Computed values

| Compound | Symmetry | Case | Theory | Remark | Result | measured |
|---|---|---|---|---|---|---|
| chalcopyrite ZnSnP2 | I-42d | - | r²SCAN+rVV10 | - | formation energy per atom -0.26 eV/atom | formation enthalpy -86.6 kJ/mol |
| HfAu | P4/nmm | (110) surface | DFT-PBE | - | workfunction 4.40 eV | - |
| BaZnOSe | #186 | - | DFT-r2SCAN | - | D_calc 5.37 g/cc; signed distance to the hull of all other phases (positive above) 38 meV atom⁻¹; cohesive energy per atom 4.19 eV/atom | - |
| La₃PtGe₂ | #62 | - | DFT-r2SCAN | - | volume per atom 27.2 Å3/atom | - |
| Ca2YPt | Pnma | interstitial H | DFT-PBE | - | binding energy of an extra hydrogen atom to the host lattice 0.80 eV; ΔV on adding one H atom -6.2 Å3; change in total cell magnetisation on addition of one hydrogen atom 0.00 μ_B | - |
| Ba₂ZnAsN | #11 | - | r²SCAN+rVV10 | - | D_calc 5.54 g/cc; signed distance to the hull of all other phases (positive above) -38 meV atom⁻¹; cohesive energy per atom 3.77 eV/atom | - |
| WS₂:Nb ([Nb] = 10^20.5 cm⁻³, growth temperature 1100 °C, anion share 0.85) | - | - | Our DFT code (r²SCAN) | - | log10 of the hole concentration in cm⁻³ 20.50; solute supersaturation Δμ -0.283 eV | - |
| LaRuSi3 | I4mm | (101) surface | DFT-r2SCAN | - | surface energy per unit area 1.54 J m⁻² | - |
| NiAs-type BaO | - | - | DFT-r2SCAN | - | D_calc 6.20 g/cc; signed distance to the hull of all other phases (positive above) 15 meV atom⁻¹; cohesive energy per atom 5.18 eV/atom | BaO (Fm-3m): cohesive energy 5.12 eV per atom (atomization enthalpy at 298 K, from measured heats, thermochemical cycle); BaO (halite, Fm-3m): density 6.09 g/cm³ (calculated from molar volume) |
| Br/Si₂Ge₂/Br at an electron density of 6×10¹² cm⁻² | - | - | Our DFT code (LDA, rigid bands) | - | Stark-effect gap shift ΔE_g -138 meV | - |
| Mg₂SiO₄ | #70 | - | DFT-r2SCAN | - | formation energy per atom -2.98 eV/atom | Mg2SiO4 (Pnma): formation enthalpy -520.02 kcal/mol (298.15 K) |
| Lu₂OF₄ | #51 | - | DFT-r2SCAN | - | magnetic moment 0.00 μB per atom | - |
| CsLa4Sb2 | P4/mmm | - | DFT-PBE | - | magnetic moment 0.00 μB per atom | - |
| NaVN₂ | #129 | - | HSE06 with spin-orbit coupling | - | offset of the lowest direct bandgap above the fundamental bandgap (HSE06 hybrid functional with spin–orbit interaction) 0.00 eV; SOC-induced band gap narrowing (HSE06) 0.02 eV | - |
| CsNi₂Sb₂ | #139 | (001) face, alternative termination, non-spin-polarized | DFT-r2SCAN | perhaps lowered by a distortion | surface energy per unit area 0.46 J m⁻² | - |
| CsRu2Se2 | I4/mmm | (001) surface | DFT-PBE | - | workfunction 1.61 eV | - |
| KNaO2 | P63/mmc | interstitial H | the study of a defect (r²SCAN, against HSE06's band edges) | - | defect formation energy E_f (E_F at midgap, most favorable chemical potentials) 0.45 eV | - |
| Ba₂OI₂ | #72 | - | r²SCAN+rVV10 | - | formation energy per atom -2.51 eV/atom | - |
| LaPtGe | #109 | (112) face | DFT-r2SCAN | - | surface energy per unit area 1.01 J m⁻² | - |
| Sr3Be4N4Te | I4/mcm | - | an optimally tuned hybrid (PBE-based, with a spin-orbit correction) | - | calculated difference between the minimum direct gap and the fundamental gap with the optimally tuned hybrid functional 0.07 eV | - |
| Cd₂P₂O₇ | #92 | - | DFT-r2SCAN | - | volume per atom 11.7 Å3/atom | Cd2P2O7 (P-1): volume 12.12 Å³/atom (292 K, diffraction) |
| BaNiSi | Pnma | compare: structure | RPBE | - | V_RPBE 25.78 Å3/atom; E_form (GGA-RPBE) -0.463 eV/atom | - |
| Ti₂WB₆ | #12 | H at an interstitial site (Hᵢ) | DFT-r2SCAN | - | binding energy of an extra hydrogen atom to the host lattice -2.01 eV; ΔV on adding one H atom 2.2 Å3; change in total cell magnetisation on addition of one hydrogen atom 0.00 μ_B | - |
| ZrNiAl | P-62m | interstitial H | DFT-r2SCAN | - | binding energy of an extra hydrogen atom to the host lattice 0.62 eV; ΔV on adding one H atom 2.1 Å3; change in total cell magnetisation on addition of one hydrogen atom 0.00 μ_B | - |
| ThNF | #62 | (001) face | DFT-r2SCAN | - | surface energy per unit area 1.05 J m⁻² | - |
| MgRhSb | F-43m | - | DFT-r2SCAN | - | volume per atom 19.9 Å3/atom | - |
| SrPa2Ir3 | Cmcm | - | DFT-r2SCAN | - | calculated bandgap 0.00 eV | - |
| LiTl₃Cl₆ | #225 | - | DFT-HSE06 | - | calculated lowest direct bandgap 2.95 eV | - |
| CaSc4Ga5 | Cmcm | - | DFT-PBE | - | magnetic moment 0.00 μB per atom | - |
| dimer configuration H-Si(NH)-O-Si-Cl strained by +0.5% | - | - | VASP (PBE, half hole) | - | N 1s core-level shift -1.42 eV; left-atom Si 2p BE shift 1.13 eV | - |
| LaPt₂In | #194 | - | DFT-r2SCAN | - | magnetic moment 0.00 μB per atom | - |
| Pb7BeI16 | Cm | - | rev-vdW-DF2 | - | formation energy per atom -0.59 eV/atom | - |